First-principles data

compound & symmetry & measured & theory & cell volume per atom [A^3/atom] \\
\hline
RbHg$_2$TiBr$_8$ & P$\bar{1}$, #2 & - & r²SCAN+U+rVV10 & 32.3 \\
Ir & P6$_3$/mmc, #194 & Ir (Fm-3m): volume 14.15 Å³/atom (diffraction) & DFT (r2SCAN) & 14.2 \\
C$_2$H$_{14}$N$_6$O$_6$P$_2$Zn & Fdd2, #43 & volume 10.20 Å³/atom (298 K, diffraction) & r²SCAN+rVV10 & 9.9 \\
Y2ZnSb4 & P-4m2 & - & r²SCAN+rVV10 & 26.0 \\